First-principles data

[rVV10] H3CdSI3 [P1], sheet, 1 layer: hole effective mass mh* harmonically averaged over directions = 1.117 m_0
[PET-OMat-S (machine-learned potential)] Ba3Si2As4 [C2/c]: atomic volume = 31.4 Å³/atom; vs observed: volume 30.00 Å³/atom (diffraction)
[r2SCAN meta-GGA] La2GeMoO8 [I-4], neutral germanium vacancy (V_Ge), relative to the pure elements, supercell of 48 atoms: formation energy = 11.44 eV
[mBEEF] Hf6MoAl [C2/m], neutral Hf-on-Al antisite, 32-atom cell: average DOS within approximately ±0.4 eV of the Fermi level = 1.067 states/eV per atom
[DFT (PBEsol)] zircon-type ScVO4 [I41/amd]: theoretical band gap = 2.60 eV; vs observed: optical gap 3.49 eV (77 K, lowest band of the luminescence excitation spectrum)
[DFT (PBEsol)] CdSnBiSb [I212121]: formation energy per atom = 0.06 eV/atom
[HSE06 hybrid DFT] WFePt2 [P4/mmm], (110) slab, 5.8 Å thick film: total magnetic moment per atom = 0.83 Bohr magnetons per atom
[HSE12s] Sr3Cu2Ge3 [Cmcm], (001) slab, 7.9 Å thick film: WF = 3.57 eV